Simulation summary

formula, symmetry, system, theory, remark, result, experimental value
NaAgCl2, "P3m1, no. 156", "substitutional Cd impurity at the Na site (site 2 of 3), 11.1% Cd", GGA-PBE, "doubtful: the moment doesn't fit the electron count, so bands are partly filled on this k-mesh", total magnetization of the cell 0.778 μB; max. atomic spin moment ms 0.190 μB, -
NbW3S8, "Pmm2, no. 25", "substitutional P impurity at the S site (site 3 of 4), 1 in 16", MACE-MPA-0 (machine-learned potential), doubtful: it includes the strain energy of another functional's geometry, ΔE_sub 1.38 eV, -
3C-SiC, F-43m, "(110) surface, 9.3 Å film, hydrogen-capped", DFT-LDA, -, VBM depth below vacuum 5.24 eV, -
CoNiSi4, "Pmmn, no. 59", "substitutional Zn impurity at the Co site, 1 in 4", PET-OMat-S (machine-learned potential), -, ΔE_sub 3.19 eV, -
GaS, "R-3m, no. 166", "nanosheet, 2 layers", HSE06 hybrid DFT, -, calculated direct band gap 3.067 eV, "GaS (3-layer polytype, R-3m): band gap = 2.55 eV (film, room-temperature photoluminescence)"
Bi3SbTe6, "Cm, no. 8", -, r²SCAN+rVV10, -, calculated energy gap 0.34 eV, -
Os, "P6_3/mmc, no. 194", "substitutional Ru impurity, 1 in 36", GGA-PBE, -, ΔE_sub -0.04 eV, -
ScNbSi2, "Pmn2_1, no. 31", -, MS2, doubtful: it includes the strain energy of another functional's geometry, ΔEf -0.66 eV/atom, -
In3GaAl4P6As2, "Pm, no. 6", -, GGA-PBEsol, -, "harmonic average of the effective mass of holes over crystal directions 0.233 m_e; energy of mixing ΔE_mix (reference states: Ga2Al2P3As and In2Al2P3As, both in space group Pm) 8.840 meV atom⁻¹", -
TiSi, "Cmmm, no. 65", -, GGA-PBE, -, ΔEf -0.53 eV/atom, TiSi (Pnma): formation enthalpy = -39.2 kcal/mol (298 K)
BiSbTe3, "R3m, no. 160", "nanosheet, 1 layer", r²SCAN+rVV10, doubtful, VBM depth below vacuum 5.23 eV, -
Al3PAsSb, "Cm, no. 8", "neutral antisite P on the Sb sublattice, 36-atom cell, from the pure elements", SCAN, doubtful: it includes the strain energy of another functional's geometry, formation enthalpy -0.97 eV, -
SrAlInS4, "Ama2, no. 40", -, HSE06 hybrid DFT, -, calculated energy gap 3.80 eV, -
K2PdO2(010) surface, "Immm, no. 71", 5.3 Å film, DFT-LDA, -, conduction band minimum below the vacuum level 1.77 eV, -
Sc2AlN3(10-10) surface, "P-3m1, no. 164", 8.1 Å film, GGA-PBE, -, ⟨dNN⟩ 2.010 angstrom; distance between the top and bottom atomic planes of the slab 6.789 angstrom; min. internuclear distance 1.895 angstrom, -
ZnZrO3, "R3c, no. 161", "substitutional In impurity at the Zn site, 1 in 8", SevenNet-0+D3(BJ) (machine-learned potential), -, ΔE_sub 0.37 eV, -
Ti2Ag(110) surface, "I4/mmm, no. 139", 8.1 Å film, r2SCAN meta-GGA, -, surface formation energy 2.03 J m⁻², -
IrPd2NiGe2(001) surface, "P-4m2, no. 115", 6.4 Å film, DFT-LDA, -, DOS within ~0.2 eV of EF 0.705 states/eV per atom, -
theophrastite (H2NiO2), -, "nanosheet, 1 layer", HSE06 hybrid DFT, -, max. atomic spin moment ms 1.726 μB, -
Ga4AlP5(100) surface, "Imm2, no. 44", 7.8 Å film, r2SCAN meta-GGA, -, VBM depth below vacuum 5.70 eV, -
GeSi2N4(010) surface, "P2_1/m, no. 11", 4.5 Å film, GGA-PBE, -, conduction band minimum below the vacuum level 5.29 eV, -
WMo2S6, "Cm, no. 8", "nanosheet, 1 layer", PBE+D3(BJ), -, VBM depth below vacuum 5.85 eV, -
Ta8NbWC10, P2/m, -, LAK, doubtful: it includes the strain energy of another functional's geometry, ΔEf -0.56 eV/atom, -
HfPtS2Se2, "Pm, no. 6", "substitutional Br impurity at the Se site (next to 2 Hf and 1 Pt), 1 in 8", r²SCAN+D3(BJ), -, ΔE_sub -0.31 eV, -